Calculations on Ti2CoAl (space group F-43m) with DFT (PBEsol) yield a density of states within about 0.2 eV of the Fermi level of 1.029 states/eV per atom, a mean Fermi velocity of 1.442 10⁵ m/s, a spin polarisation near the Fermi level of 98.86 % and a largest spin moment on one atom of 1.119 μB. With hybrid DFT (HSE06), we obtain for Ca2InSbO6 (space group C2/m, #12) a calculated smallest direct gap of 4.065 eV. Experiment gives Ca2InSbO6 (P21/c) a band gap of 4.5 eV (powder, diffuse reflectance). Calculations on Sr2NiO2F2 (space group I4/mmm, #139) with PBEsol+DMFT yield a largest lasting moment of a d shell in the paramagnet of 1.825 μB and a largest instantaneous moment of a d shell of 1.873 μB. Calculations on Sc2InN3 (space group P-3m1) (-1.2% biaxial strain in the (0001) plane) with TM yield a volume of 11.7 Å³ per atom. Calculations on Hg2SiSeS3 (space group P1, #1) with PBEsol+D3(BJ) (remark: doubtful: it includes the strain energy of another functional's geometry) yield an energy of mixing from Hg2SiS4 and Hg2SiSe4 in the I-4 structure of 1.924 meV/atom. With DFT (PBEsol), we obtain for LiScAuGa (space group F-43m, #216) a hole mass (harmonic mean over directions) of 0.380 m_e, a shear modulus (Hill average) of 53.81 GPa, a Young's modulus (Hill average) of 136.9 GPa, an elastic constant C11 of 134.7 GPa and an elastic constant C12 of 82.48 GPa. With optB88-vdW, we obtain for CaIrGaSi (space group R3m, #160) (with the lattice vectors of CaIrGaAl) a density of states within about 0.2 eV of the Fermi level of 0.458 states/eV per atom and a mean Fermi velocity of 6.344 10⁵ m/s. Calculations on TiFePt2 (space group Fmmm, #69) with r2SCAN+rVV10 yield a volume of 14.3 Å³ per atom. With DFT (PBEsol), we obtain for BeCdGe2As4 (space group I-4, #82) a volume of 22.2 Å³ per atom. With DFT (PBEsol), we obtain for YCo2Zn (space group R3m, #160) a net moment of 0.53 μB per atom. Calculations on Ga2AlPAs2 (space group I-4m2, #119) (under biaxial strain of +0.8% in the (001) plane) with DFT (r2SCAN) yield a lowest optical phonon at the zone centre (negative if imaginary) of 90.50 cm⁻¹, a mean lattice thermal conductivity at 300 K of 44.07 W/(m K), a lattice thermal conductivity across the c axis at 300 K of 49.49 W/(m K) and a mean lattice thermal conductivity at 300 K with a single isotope of each element of 45.24 W/(m K). With DFT (r2SCAN), we obtain for Li2NaTaS4 (space group P-42m) a volume of 31.8 Å³ per atom. With r2SCAN+D3(BJ)-ATM, we obtain for MgLi2TiSe4 (space group I-4) a mean electron mass of 2.01 electron masses. With hybrid DFT (HSE06), we obtain for Na2PbSe2 (space group P-3m1) an energy of formation of -0.92 eV per atom. Calculations on InBSb2 (space group C222, #21) with DFT (r2SCAN) yield a density of states within about 0.2 eV of the Fermi level of 0.449 states/eV per atom and a mean Fermi velocity of 8.044 10⁵ m/s. With vdW-DF-cx, we obtain for Zr2V3Ir (space group R-3m, #166) an energy of formation of -0.45 eV per atom. Calculations on Mg2Ag2Ga2SeS5 (space group P1, #1) with PET-OMat-S (machine-learned potential) yield a volume of 23.1 Å³ per atom. With SCAN+rVV10, we obtain for SrHfNiAs2 (space group I-4m2, #119) (remark: doubtful: the gap is so narrow that the bands may be crossed or inverted) a calculated band gap of 0.06 eV. With optB88-vdW, we obtain for Rb2NaRhBr6 (space group P-3m1, #164) a hole mass (harmonic mean over directions) of 3.034 m_e. With vdW-DF-C09, we obtain for NiSnF6 (space group R-3, #148) (-3% [0001] uniaxial strain, lateral dimensions fixed) (remark: doubtful: it relaxed to a cell whose proportions differ from the given one's by over 8%) a lowest optical phonon at the zone centre (negative if imaginary) of 128.8 cm⁻¹. Calculations on Al5Bi3Se3 (space group Pmm2, #25) with DFT (r2SCAN) yield a volume of 30.1 Å³ per atom. Calculations on LiTlGeF6 (space group P312) with DFT (r2SCAN) yield a hole mass (harmonic mean over directions) of 1.285 m_e. With DFT (LDA), we obtain for Ca4N2ClI (space group P-6m2) a calculated smallest direct gap of 2.413 eV. Calculations on litharge (lead(II) oxide) (ε_biax = +3% in the (110) plane, all other strains zero) with B3PW91 yield a calculated band gap of 2.64 eV. Measurements on PbO (P4/nmm) find a band gap of 1.94 eV (an indirect gap, at 300 K, by optical absorption, on a single crystal). Calculations on SrB2C2 (space group P4/mbm) with DFT (PBEsol) (remark: without LO-TO splitting) yield a top optical phonon of 1261 cm⁻¹. With HSEsol, we obtain for Hf3ZrPd6Ag2 (space group I4mm, #107) a density of states within about 0.4 eV of the Fermi level of 0.310 states/eV per atom and an energy of mixing from Hf2Pd3Ag and Zr2Pd3Ag in the P4mm structure of -0.485 meV/atom. With MACE-MPA-0 (machine-learned potential), we obtain for W5Pb (space group Cmmm, #65) an energy of formation of 0.58 eV per atom. Calculations on cesium dichlorobromide (space group R-3m, #166) with DFT (r2SCAN) yield a bulk modulus of 13 GPa. With DFT (PBEsol), we obtain for beta-lead dioxide (space group P42/mnm, #136) (under biaxial strain of -2.4% in the (100) plane) a volume of 14.0 Å³ per atom. In the lab, unstrained PbO2 (P42/mnm) shows a volume of 13.88 Å³/atom (diffraction). With MACE-MPA-0+D3(BJ) (machine-learned potential), we obtain for SrCa2Cd3O6 (space group C2/m) a volume of 14.0 Å³ per atom. With WC, we obtain for Y2CF2 (space group P-3m1, #164) (remark: doubtful: it includes the strain energy of another functional's geometry) an energy of formation of -2.58 eV per atom. Calculations on PtCu3 (space group C2/m, #12) (with the lattice vectors of PtAu3) with DFT (PBEsol) yield a calculated band gap of 0.00 eV. In the lab, unstrained PtCu3 (disordered fcc (A1), Fm-3m) shows a band gap of 0 eV (metallic, no gap).